| Crystal | Space group | System | Theory | Average volume per atom [Å3/atom] | lab value |
|---|---|---|---|---|---|
| NiCu₄Zn₅ | P4/mmm, tetragonal | +1.6% equibiaxial strain in (001) | PET-OMat-S (machine-learned potential) | 13 | - |
| In₃Al₃N₄As₂ | P3m1, trigonal | +1.5% equibiaxial strain in (0001) | r²SCAN | 17 | - |
| TaSiCSn | Pmm2, orthorhombic | - | PET-OMat-S (machine-learned potential) | 17 | - |
| WC-type TaC | P-6m2 | - | GGA-PBE | 12 | TaC (Fm-3m): volume = 11.04 Å³/atom (diffraction) |
| NiCrO₄ (nickel(II) chromate) | Cmcm, orthorhombic | -0.5% [100] uniaxial strain | GGA-PBEsol | 11 | unstrained NiCrO4 (Cmcm): volume = 11.51 Å³/atom (diffraction) |
| Pb₂FeN₂ | I4/mmm, tetragonal | - | GGA-PBEsol | 17 | - |
| Al₃NAs₂ | P3m1, trigonal | - | PET-OMAD-S+D3(BJ) (machine-learned potential) | 18 | - |
| Co₃Al | Immm, orthorhombic | - | BLYP | 12 | - |
| HfSi (hafnium monosilicide) | Cmmm, orthorhombic | - | r²SCAN | 17 | HfSi (Pnma): volume = 16.97 Å³/atom (diffraction) |
| W3HfS4Se4 | P-6m2 | - | PBE+D3(BJ) | 19 | - |
| GaAlN₂ | R3̄m, rhombohedral | at 12 GPa | GGA-PBEsol | 8 | - |
| ZnSnO₃ (zinc tin trioxide) | R32, rhombohedral | - | GGA-PBEsol | 11 | - |
| LaScO3 | I4/mcm | - | vdW-DF | 14 | LaScO3 (Pnma): volume = 13.31 Å³/atom (diffraction) |
| BaLaCo₂O₆ | P4/mmm, tetragonal | - | GGA-PBEsol | 11 | - |
| CoNiGeS₄ | Cm, monoclinic | - | GGA-PBEsol | 16 | - |
| Cu₂InSb | Pmma, orthorhombic | - | LDA | 18 | - |
| Ti2InC | P63/mmc | -1.5% biaxial strain in the (11-20) plane | PET-OMAD-S (machine-learned potential) | 14 | - |
| Hf₂Fe₄InAs | R3̄m, rhombohedral | - | MACE-MPA-0 (machine-learned potential) | 14 | - |
| Ga₂SeS | P6̄m2, hexagonal | - | LDA | 22 | - |
| La₂ScAlO₆ | R3̄, rhombohedral | +1% [11̄00] uniaxial strain | GGA-PBE | 12 | - |
| SnMoSe₄ | P6̄m2, hexagonal | - | LDA | 22 | - |
| BaSrTa2O6 | P4/mmm | -0.8% uniaxial strain along [100] | GGA-PBEsol | 13 | - |
| SrHfZn₄Sb₄ | P2/m, monoclinic | - | GGA-PBEsol | 23 | - |
| YScIn₂N₄ | P2/m, monoclinic | - | GGA-PBE | 13 | - |
| LaNdH6 | R-3m | -0.75% biaxial strain in the (0001) plane | PET-OMat-S (machine-learned potential) | 10 | - |
| ZrTi₃Si₄ | Pm, monoclinic | - | LDA | 15 | - |
| MnPdNiGe | F-43m | - | GGA-PBEsol | 13 | - |
| NbVC | P3m1 | - | MACE-MPA-0 (machine-learned potential) | 13 | - |
| BaSrZr2O6 | Amm2 | -3% biaxial strain in the (010) plane | PET-OMat-S (machine-learned potential) | 14 | - |
| MoFe₂B₄ | Immm, orthorhombic | -1% [010] uniaxial strain | GGA-PBEsol | 8 | unstrained MoFe2B4 (Immm): volume = 8.47 Å³/atom (diffraction) |
| S (elemental sulfur) | P3₂21, trigonal | - | r²SCAN+rVV10 | 25 | S (Fddd): volume = 25.52 Å³/atom (diffraction) |
| Li₂MgSiGe₂ | R3m, rhombohedral | - | PET-OMat-S (machine-learned potential) | 19 | - |